Computed values

vdW-DF3-opt1 predicts that ZnBa2SeO6 (No. 225) ((001) biaxial strain, ε = +2.4%) has a lowest optical-branch frequency at the BZ center (negative for an imaginary mode) of 68.59 cm-1.
HSE12s predicts that AlCu2Sr2 (No. 71) has a lowest optical-branch frequency at the BZ center (negative for an imaginary mode) of 90.04 cm-1.
SevenNet-l3i5 (machine-learned potential) gives OsMn2C6As6 (No. 162) a lowest optical-branch frequency at the BZ center (negative for an imaginary mode) of -222.3 cm-1.
PET-OMat-S (machine-learned potential) gives Ag5Ca (No. 216) a lowest optical-branch frequency at the BZ center (negative for an imaginary mode) of 40.81 cm-1.
SevenNet-l3i5 (machine-learned potential) predicts that Au3InSb2 (I4/mmm) has a lowest optical-branch frequency at the BZ center (negative for an imaginary mode) of 15.61 cm-1.
DFT-PBEsol predicts that ordered AlP0.4As0.6 (No. 119) (at a pressure of 6 GPa) has a lowest optical-branch frequency at the BZ center (negative for an imaginary mode) of 69.58 cm-1, a mean electronic dielectric constant ε∞ of 8.814 and a static refractive index n(0) averaged over directions of 2.969.
DFT (r2SCAN) predicts that HfS (No. 109) has a lowest optical-branch frequency at the BZ center (negative for an imaginary mode) of 124.1 cm-1.
PET-OMat-S (machine-learned potential) gives LiTaTi2 (No. 123) a lowest optical-branch frequency at the BZ center (negative for an imaginary mode) of 159.5 cm-1.
r²SCAN+rVV10 predicts that ReCaBr5Cl (No. 1) (constrained to the CaMnBr5Cl lattice) has a lowest optical-branch frequency at the BZ center (negative for an imaginary mode) of 27.03 cm-1.
DFT-PBEsol predicts that ordered Ga0.6Al0.4P (No. 119) has a lowest optical-branch frequency at the BZ center (negative for an imaginary mode) of 73.88 cm-1, a direction-averaged lattice contribution to the thermal conductivity at 300 K of 39.89 W/m·K, a κ_lat ⊥ c at 300 K of 46.33 W/m·K and a directionally averaged lattice thermal conductivity at 300 K without isotope scattering of 40.84 W/m·K.
hybrid DFT (HSE06) gives NiSi (No. 59) (shear strain of +1.5% between the [010] and [100] directions) a lowest optical-branch frequency at the BZ center (negative for an imaginary mode) of 185.4 cm-1.
DFT (r2SCAN) predicts that VW3Si2C6 (No. 156) (at a pressure of 10 GPa) has a lowest optical-branch frequency at the BZ center (negative for an imaginary mode) of 33.10 cm-1.
DFT-PBEsol predicts that PtSiGe (Pmn21) has a lowest optical-branch frequency at the BZ center (negative for an imaginary mode) of 76.78 cm-1.
PET-MAD-S 1.6 (machine-learned potential) gives AgI3 (No. 166) a lowest optical-branch frequency at the BZ center (negative for an imaginary mode) of 26.13 cm-1.
DFT (r2SCAN) predicts that Cd2K2SSe2 (No. 12) has a lowest optical-branch frequency at the BZ center (negative for an imaginary mode) of 32.10 cm-1, a mean electronic dielectric constant ε∞ of 4.646 and a static refractive index n(0) averaged over directions of 2.155.
DFT (r2SCAN) gives TaCu2In (Fm-3m) (+3% biaxial strain in the (110) plane, other dimensions held) a lowest optical-branch frequency at the BZ center (negative for an imaginary mode) of 110.3 cm-1.
DFT (LDA) gives SiCl3 (No. 148) a lowest optical-branch frequency at the BZ center (negative for an imaginary mode) of 46.11 cm-1.
r²SCAN+D3(BJ) predicts that UNa2O4 (No. 139) has a lowest optical-branch frequency at the BZ center (negative for an imaginary mode) of -43.98 cm-1, a mean electronic dielectric constant ε∞ of 3.575, a static refractive index n(0) averaged over directions of 1.891 and a double refraction (ne − no) of -0.260.
DFT-PBEsol predicts that AgAuCl6 (No. 149) (shear strain of +2.25% between the [0001] and [1-100] directions) has a lowest optical-branch frequency at the BZ center (negative for an imaginary mode) of 38.69 cm-1.
DFT (r2SCAN) predicts that FeB-type TiSi (Pnma) (-0.5% biaxial strain in the (001) plane) has a lowest optical-branch frequency at the BZ center (negative for an imaginary mode) of 174.2 cm-1.
In the lab, unstrained MgSiO3 (Pbca) shows an electronic permittivity of 2.66 (along c, 60 K, polarised infrared reflectance). In the lab, unstrained MgSiO3 (enstatite (orthorhombic)) shows a refractive index of 1.65 (at 589 nm, single value). r²SCAN+D4 gives post-perovskite MgSiO3 (+1% uniaxial strain parallel to [010]) a lowest optical-branch frequency at the BZ center (negative for an imaginary mode) of 204.0 cm-1, a mean electronic dielectric constant ε∞ of 3.180 and a static refractive index n(0) averaged over directions of 1.783.
DFT (r2SCAN) gives θ-TaN (No. 187) ((10-10) biaxial strain, ε = +1.5%) a lowest optical-branch frequency at the BZ center (negative for an imaginary mode) of 494.6 cm-1.
DFT (r2SCAN) predicts that Ni4Mo (No. 87) ((001) biaxial strain, ε = -1.5%) has a lowest optical-branch frequency at the BZ center (negative for an imaginary mode) of 207.3 cm-1.
SevenNet-0 (machine-learned potential) gives Al3Ga4PAs6 (No. 160) (-3% uniaxial strain parallel to [0001]) a lowest optical-branch frequency at the BZ center (negative for an imaginary mode) of 33.83 cm-1.